First-principles data

[r²SCAN+U] monoclinic Cs2MoF7 (space group C2/c): separation of the two highest valence bands in the VBM spin channel = 0.00 eV, splitting between the highest spin-up and highest spin-down valence states = 1.63 eV
[r²SCAN] orthorhombic ScNiGa (space group Pnma): absorption cross section per unit volume of a small sphere in water from 400 to 700 nm = 17 μm²/μm³, absorption cross section per unit volume of a small sphere in water from 700 to 1350 nm = 6.5 μm²/μm³
[r²SCAN] orthorhombic Nb4Rh5Ga (space group Pmmm): closest Rh–Rh contact distance = 2.71 angstrom, dNN(Rh–Ga) = 2.73 angstrom, dNN(Nb–Rh) = 2.75 angstrom
[HSE06] MgRhIrO6 (space group P-31c): calculated single-spin-channel band gap = 3.05 eV
[r²SCAN] orthorhombic YAg2Sb2 (space group Cmcm): volume = 23.1 Å^3/atom
[r²SCAN+rVV10] rhombohedral NaBa3NbS6 (space group R-3c): formation energy = -1.95 eV/atom
[r²SCAN+rVV10] triclinic C17H23Cl2N3O2Zn (space group P1): C44 = 5.4 GPa, C55 = 8.5 GPa, C66 = 7.6 GPa, C14 = -0.2 GPa, C15 = -3.6 GPa, C16 = -3.0 GPa
[r²SCAN] trigonal K3YAs2O6 (space group P-3m1): energy above the ground-state hull = 0.0 meV/atom, cohesive energy = 4.68 eV/atom, mass density = 3.62 g/cm^3
[r²SCAN] trigonal ZnBeS2 (space group P3m1): bulk modulus B = 85 GPa
[r²SCAN] monoclinic TaPd4Pt (space group C2/m): ⟨V_Bader⟩(Ta) = 12.8 Å^3, ⟨V_Bader⟩(Pd) = 15.2 Å^3, ⟨V_Bader⟩(Pt) = 17.4 Å^3
[r²SCAN+rVV10] triclinic C10H12O14Y2 (space group P-1): volume = 9.5 Å^3/atom; vs lab value: volume 9.95 Å³/atom (295 K, diffraction)
[HSE06] monoclinic MgCr3O9 (space group Cc): magnitude of the largest Cr magnetic moment within atomic spheres = 0.73 μ_B